Fe₅Co₂PdNi₂ in P4/mmm, ε_[001] = -0.75%, uniaxial; PBE; mean transverse strain: 0.300 %
TaRuRhCo in Pmmm, ε_[010] = +1.5%, uniaxial; PET-OMat-S (machine-learned potential) (remark: without LO-TO splitting); highest zone-center phonon frequency: 218 cm-1
Rb₂CaH₂Cl₂ in P4/mmm, with the lattice vectors of K₂CaH₂Cl₂; SevenNet-l3i5+D3(BJ) (machine-learned potential) (remark: without LO-TO splitting); highest zone-center phonon frequency: 1179 cm-1
TaNbMoSi₆ in P222₁, P2221-ordered, unlike-pair fraction 0%; PBE; volume: 14.3 Å³/atom
MoHfS₄ in P6̄m2; rVV10; bulk modulus: 50 GPa
spinel LiTi₂O₄ in Fd3̄m, +1.5% (001) biaxial strain; r2SCAN; density of states within about 0.4 eV of the Fermi level: 0.329 states/eV per atom
Ni5Au2 in C2/m, -1% biaxial strain in the (001) plane; MACE-MPA-0 (machine-learned potential); volume: 12.8 Å³/atom
Lu₂Si₃N₄O₃ in P4̄2₁m; PBE0; calculated smallest direct gap: 5.323 eV
Li₂ZnSnS₄ in I4̄2m; PBE; energy relative to the I-4 structure: 10.27 meV/atom
alpha-CuAlCl₄, applied [001]–[110] shear of +3%; PET-OMat-S (machine-learned potential); energy relative to the unstrained cell: 0.762 meV/atom; shear stress: 0.304 GPa
ScN in P63/mmc, started as NiAs type; MACE-MPA-0 (machine-learned potential); bulk modulus: 184 GPa; vs measured: ScN (Fm-3m): bulk modulus 221 GPa (powder, synchrotron XRD in a diamond anvil cell to 53.9 GPa)
CdSnO₂ in P4mm, under 2 GPa; HSE06@PBE; calculated band gap: 0.85 eV
bcc Fe in Im-3m, +2% biaxial strain in the (001) plane; r2SCAN; density of states within about 0.2 eV of the Fermi level: 0.739 states/eV per atom; mean Fermi velocity: 4.363 10⁵ m/s; spin polarisation near the Fermi level: -67.30 %; largest spin moment on one atom: 2.696 μB; vs measured: unstrained Fe (Im-3m): ordered moment 2.18 μB (for Fe, net of 3d and 4s parts, neutron diffraction)
GeBi2Sb2Te7 in P3m1, +1.5% biaxial strain in the (0001) plane; rev-vdW-DF2; volume: 32.9 Å³/atom
ordered Ge₁.₅Si₁.₅N₄ in P6̄, -1% (0001) biaxial strain; PBE; lowest optical phonon at the zone centre (negative if imaginary): 133.6 cm⁻¹
hcp Au; vdW-DF-cx; volume: 17.6 Å³/atom; vs measured: volume 17.77 Å³/atom (diffraction)
T-La₂CuO₄ in I4/mmm, +1.2% (110) biaxial strain; PBEsol; density of states within about 0.2 eV of the Fermi level: 0.152 states/eV per atom; energy relative to the unstrained cell: 2.581 meV/atom; mean in-plane stress, positive in tension: 2.779 GPa
Cr₂Nb₂C₃Si in P3m1; LDA; net magnetic moment: 0.13 μB/atom
KTaO₃ in Pm3̄m, -2% (001) biaxial strain; SevenNet-l3i5 (machine-learned potential); energy relative to the unstrained cell: 15.85 meV/atom; mean in-plane stress, positive in tension: -10.12 GPa
PbS2 in I4/mcm; AM05; calculated band gap: 0.00 eV
ZrNbF6 in Fm-3m, +1% biaxial strain in the (111) plane; PBE; volume: 18.3 Å³/atom
Fe₆CoNi in Amm2; r2SCAN; density of states within about 0.2 eV of the Fermi level: 0.599 states/eV per atom; spin polarisation near the Fermi level: -58.93 %; largest spin moment on one atom: 2.777 μB
Na₂VSi₃O₉ in R3; PBE+U; largest spin moment on one atom: 1.020 μB
ScGe2SbS5 in P3m1; LDA; mean electron effective mass: 0.78 m_e